{"compound": "LiSr2ReO6", "space_group": "I4/m", "system": "gap: HSE06", "method": "the Bethe-Salpeter equation (on r2SCAN's bands, from HSE06's gap)", "first optically allowed excitonic transition energy (using the HSE06 bandgap) [eV]": 2.69}
{"compound": "rhodium mercury indium sulfide (Rh3HgInS2)", "space_group": "R-3m", "method": "DFT (r2SCAN)", "calculated density [g cm⁻³]": 9.04, "DOS(E_F) [per eV per atom]": 0.48}
{"compound": "MgZn2BN3", "space_group": "P63mc", "method": "r2SCAN+rVV10", "magnetic moment [μB per atom]": 0.0}
{"compound": "lithium scandium selenide (LiScSe2)", "space_group": "R-3m", "method": "G0W0 with spin-orbit coupling", "calculated band gap [eV]": 2.5}
{"compound": "NaAsSe2", "space_group": "C2/c", "expt.": "NaAsSe2 (Pc): optical gap = 1.87 eV (roughly, from a Tauc plot that assumes a direct gap, at room temperature, by diffuse reflectance, on a powder)", "method": "hybrid DFT (HSE06)", "calculated lowest direct bandgap [eV]": 1.78}
{"compound": "Mg-Pd-Ga compound MgPd4Ga3", "space_group": "Im-3m", "method": "r2SCAN, from the optical spectrum", "free-carrier plasma frequency ω_p [eV]": 7.25}
{"compound": "K3BiO4", "space_group": "Pmn21", "method": "r2SCAN+rVV10", "calculated density [g cm⁻³]": 3.64, "cohesive energy [eV atom⁻¹]": 3.50}
{"compound": "lanthanum molybdenum boride (LaMo2B6)", "space_group": "Immm", "method": "DFT (r2SCAN)", "ΔH_f [eV atom⁻¹]": -0.5}
{"compound": "Li-Sc-Pd-Sn compound LiScPdSn", "space_group": "F-43m", "method": "r2SCAN+rVV10", "magnetic moment [μB per atom]": 0.0}
{"compound": "strontium gallium silicide (SrGaSi)", "space_group": "P-6m2", "method": "anisotropic Eliashberg theory in PBEsol", "superconducting critical temperature T_c (anisotropic Migdal–Eliashberg) [K]": 7.6}
{"compound": "InBiSe2I", "space_group": "R3m", "system": "gap: HSE06, wavelength: 589, thickness: 500", "method": "r2SCAN+rVV10 with independent particles and HSE06's gap", "independent-particle electronic dielectric constant": 9.14}
{"compound": "Hf3Ta3CoTe2", "space_group": "P-62m", "method": "r2SCAN+rVV10", "calculated band gap [eV]": 0.0}
{"compound": "Ga2CuSi2As5", "space_group": "P1", "method": "hybrid DFT (HSE06)", "calculated lowest direct bandgap [eV]": 1.05, "calculated density [g cm⁻³]": 4.89, "decomposition energy (negative if stable) [meV/atom]": 20}
{"compound": "potassium zinc tin arsenide (KZn4SnAs2)", "space_group": "R-3m", "method": "DFT-PBEsol", "bulk resistivity at room temperature [μΩ-cm]": 42}
{"compound": "rubidium yttrium fluoride (Rb3YF6)", "space_group": "Fm-3m", "method": "hybrid DFT (HSE06)", "calculated band gap [eV]": 7.9}
{"compound": "potassium copper hydride (KCuH2)", "space_group": "R-3m", "method": "hybrid DFT (HSE06)", "calculated lowest direct bandgap [eV]": 3.43}
{"compound": "GaO2H", "space_group": "P2_1/m", "expt.": "GaO2H (phase not stated): density = 5.23 g/cm³ (orthorhombic)", "method": "r2SCAN+rVV10", "calculated density [g cm⁻³]": 4.93, "cohesive energy [eV atom⁻¹]": 4.51}
{"compound": "palladium arsenide (PdAs2)", "space_group": "Pnnm", "method": "PBEsol, quasi-harmonic to first order", "mean linear thermal expansivity at 300 K calculated with the PBEsol functional [ppm/K]": 8.9, "average α_L (PBEsol, 300–1000 K) [ppm/K]": 9.5, "PBEsol Grüneisen parameter γ at 300 K": 1.52}
{"compound": "MoTc3Al2B4", "space_group": "Cmcm", "method": "DFT (r2SCAN)", "ΔH_f [eV atom⁻¹]": -0.5}
{"compound": "SrPbO3", "space_group": "Cmcm", "system": "temperature: 300", "method": "Boltzmann equation in r2SCAN", "average lattice thermal conductivity at 300 K from the Boltzmann transport equation with r2SCAN [W m⁻¹ K⁻¹]": 8.35}
{"compound": "calcium lanthanum rhenium hydride (CaLaReH6)", "space_group": "F-43m", "system": "temperature: 300, bands: hse06, carriers: holes, doping: 19", "method": "phonons at Γ and the response to a field (r2SCAN)", "DC dielectric constant specified in the AMSET settings": 16.9, "effective polar optical phonon energy ħω_po [meV]": 29}
{"compound": "cesium bismuth molybdenum oxide (CsBiMo2O8)", "space_group": "P-3m1", "method": "G0W0 from r2SCAN, before the exciton", "one-shot GW bandgap before subtracting the exciton binding energy [eV]": 5.67}
{"compound": "Ca2SbCl", "space_group": "R-3m", "method": "r2SCAN+rVV10", "magnetic moment [μB per atom]": 0.0}
{"compound": "magnesium tantalum nitride (Mg2TaN3)", "space_group": "C2/c", "method": "DFT (r2SCAN)", "calculated density [g cm⁻³]": 7.29, "decomposition energy (negative if stable) [meV/atom]": 13, "cohesive energy [eV atom⁻¹]": 5.60}
{"compound": "niobium ruthenium arsenide (NbRuAs)", "space_group": "Ima2", "method": "DFT (r2SCAN)", "V/N [Å³/atom]": 15}
{"compound": "lutetium carbide (Lu4C3)", "space_group": "I-43d", "system": "temperature: 600, bands: hse06, carriers: electrons, doping: 19", "method": "phonons at Γ and the response to a field (r2SCAN)", "DC dielectric constant specified in the AMSET settings": 63.7, "effective polar optical phonon energy ħω_po [meV]": 39}
{"compound": "barium molybdenum oxide (BaMoO4)", "space_group": "I4_1/amd", "expt.": "BaMoO4 (I41/a): highest zone-centre phonon = 892 cm⁻¹ (spontaneous Raman)", "method": "DFT (r2SCAN)", "remark": "without LO-TO splitting", "highest-frequency Γ mode without LO–TO splitting [cm^-1]": 924}
{"compound": "InTlS2-II", "expt.": "InTlS2 (C2/c): static permittivity = 16 (single crystal, along c, approximate, weakly dependent on temperature and frequency)", "method": "r2SCAN+rVV10", "ε(0)": 35}
{"compound": "LiB6C", "space_group": "Amm2", "method": "DFT (r2SCAN)", "remark": "without LO-TO splitting", "highest-frequency Γ mode without LO–TO splitting [cm^-1]": 1580}
{"compound": "Na2S2O8", "space_group": "P-1", "method": "DFT (r2SCAN)", "remark": "without LO-TO splitting", "highest-frequency Γ mode without LO–TO splitting [cm^-1]": 1292}
{"compound": "Zr2CTe", "space_group": "P63/mmc", "method": "DFT (r2SCAN)", "calculated density [g cm⁻³]": 7.33, "decomposition energy (negative if stable) [meV/atom]": -29, "cohesive energy [eV atom⁻¹]": 6.37, "DOS(E_F) [per eV per atom]": 0.21}
{"compound": "half-Heusler ZnLiAs", "space_group": "F-43m", "system": "temperature: 300, grain: 50, mass of: Zn, mass: 9.0", "method": "Boltzmann equation in r2SCAN, with Zn's mass set to 9", "average lattice thermal conductivity at 300 K (BTE, r2SCAN) with the atomic mass of one element changed [W m⁻¹ K⁻¹]": 18.14, "r2SCAN Boltzmann-transport lattice thermal conductivity κ_l along the best-conducting direction at 300 K after mass substitution on one element [W m⁻¹ K⁻¹]": 18.14, "r2SCAN BTE phonon thermal conductivity κ_ph in the direction of poorest heat conduction at 300 K, with one element assigned a different mass [W m⁻¹ K⁻¹]": 18.14, "κ_L,max/κ_L,min at 300 K (r²SCAN, BTE, mass of one element modified)": 1.00, "direction-averaged κ_L at 300 K without isotope scattering (r2SCAN phonon BTE, modified atomic mass for one element) [W m⁻¹ K⁻¹]": 18.50, "r²SCAN BTE mode-averaged phonon linewidth normalized by frequency at 300 K with mass substitution on one element [%]": 1.1}